Calculated properties

At the SevenNet-l3i5 (machine-learned potential) level, Ge2 S4 Se4 Si1 Sn1 (space group Pm) (remark: doubtful: it includes the strain energy of another functional's geometry) shows an energy of mixing from SnGeS2Se2 and SiGeS2Se2 in the P21/m structure of 12.43 meV/atom.

According to r2SCAN, a two-dimensional structure of 2H-tantalum disulphide (3-layer) has a work function of 6.10 eV. When TaS2 (P63/mmc) is measured, the work function is 5.6 eV.